First-principles data

1. delafossite CuGaO2: r²SCAN+rVV10 theoretical maximum gap around the Fermi energy 1.252 eV, theoretical electronic gap between occupied and empty levels 1.252 eV [measured: band gap 2.55 eV (powder, optical absorption)]
2. monoclinic Ga8N3P3Sb2 (Pm), neutral native nitrogen interstitial, cell size N_atoms = 32: v2-sregTM density of states within about 0.4 eV of the Fermi energy 0.133 states/eV per atom
3. hexagonal Y3NiSn5 (P-62m), (10-10) surface, slab thickness = 13.3 Å: r2SCAN mean nearest-neighbor separation 2.845 angstrom, extent of the slab's atomic coordinates along the surface normal 11.37 angstrom, shortest interatomic distance 2.696 angstrom
4. trigonal TaMoCN (P-3m1), neutral oxygen interstitial, 32-atom supercell, elemental reference states: r²SCAN+rVV10 energy of formation 0.81 eV
5. K2TaNbO6 (Cm), Zr substituting for Nb, 1 in 4: DD-PBE0 theoretical electronic gap between occupied and empty levels 0.000 eV, largest local spin magnetic moment μ_spin 0.058 μ_B
6. hexagonal Sc3Rh2In3 (P-62m): vdW-DF-C09 density of states within about 0.4 eV of the Fermi energy 0.634 states/eV per atom
7. tetragonal CaHf3Pd12 (P4/mmm), yttrium substitutional on hafnium (site 1 of 2), site fraction 1/6: optPBE-vdW substitution energy -0.05 eV
8. monoclinic Sb3AsTe3 (C2/m), neutral antimony-on-arsenic antisite, 42-atom supercell, elemental reference states: rVV10 energy of formation -0.13 eV
9. CaAl2O4 (P21/m), Zr substituting for Ca, 1 in 4: HSE06 lattice parameter a 5.545 angstrom, b-axis lattice constant 3.747 angstrom, c-axis length 7.078 angstrom, doped-site bond distance d_avg, averaged over the 7 nearest neighbours 2.406 angstrom, atomic volume change ΔΩ/Ω0 -0.414 %
10. tetragonal ZrSnSe4 (I-4), antimony substitutional on tin, site fraction 1/5: HSEsol theoretical maximum gap around the Fermi energy 0.988 eV, theoretical electronic gap between occupied and empty levels 0.292 eV, net μ_spin per cell 1 μ_B, largest local spin magnetic moment μ_spin 0.099 μ_B
11. Sc2InN3 (Pmmn), (010) surface, 6.8 Å film: r²SCAN+SOC theoretical energy band gap 1.49 eV
12. orthorhombic SnGeCSi5 (P222): r2SCAN (remark: doubtful: the cell and its end members may not have kept one structure) ΔH_mix relative to SnGe2Si5 (P-42m) and SnC2Si5 (P-42m) 62.24 meV/atom
13. monoclinic Si7Ge2Sn5 (Cm), neutral silicon-site vacancy (site 1 of 7), cell size N_atoms = 42: r2SCAN mean radial displacement of the defect's first coordination shell (positive outward) -0.326 angstrom, maximum host-atom displacement 0.362 angstrom
14. CaCu8As4 (I4/m), neutral As-on-Cu antisite (9-fold site), 26-atom cell, from the pure elements: SevenNet-0 (machine-learned potential) energy of formation 1.04 eV
15. hexagonal MnFe (P-6m2), molybdenum substitutional on iron, site fraction 1/18: BEEF-vdW density of states within about 0.4 eV of the Fermi energy 1.333 states/eV per atom
16. tetragonal Nb2VAu (P4/mmm), (110) surface, slab thickness = 9.1 Å: r2SCAN workfunction 4.34 eV
17. La2Sn2O7 pyrochlore, tantalum substitutional on lanthanum, site fraction 1/8: PBEsol (remark: doubtful: the moment doesn't fit the electron count, so bands are partly filled on this k-mesh) net μ_spin per cell 1.012 μ_B, largest local spin magnetic moment μ_spin 0.282 μ_B
18. tetragonal CeSF (P4/nmm), (001) surface, slab thickness = 13.8 Å: HSE06 (remark: doubtful: it includes the strain energy of another functional's geometry) E_surf -1.79 J/m2
19. NiAu, thin (001)-oriented layer, ~14 Å thick, outermost Au replaced by Ag: LDA density of states within about 0.2 eV of the Fermi energy 1.092 states/eV per atom, spin polarisation near the Fermi level -53.38 %, largest local spin magnetic moment μ_spin 0.421 μ_B
20. monoclinic Ca4PBr5 (C2/m), (010) surface, slab thickness = 8.3 Å: r²SCAN+SOC valence band maximum below the vacuum level 4.41 eV
21. ZrTiVSe6 (Cm): r²SCAN+D3(BJ) VRH Poisson's ratio 0.311
22. TaPt (P4/nmm), (110) surface, 9.4 Å film: r²SCAN+D3(BJ) density of states within about 0.2 eV of the Fermi energy 0.739 states/eV per atom
23. monoclinic Cs4PtO4 (C2/m), (010) surface, slab thickness = 9.9 Å: r2SCAN mean nearest-neighbor separation 2.332 angstrom, extent of the slab's atomic coordinates along the surface normal 9.117 angstrom, shortest interatomic distance 1.877 angstrom
24. orthorhombic MgScPt4Si2 (Amm2), neutral platinum-on-silicon antisite (6-fold site), cell size N_atoms = 24: PBEsol density of states within about 0.4 eV of the Fermi energy 0.395 states/eV per atom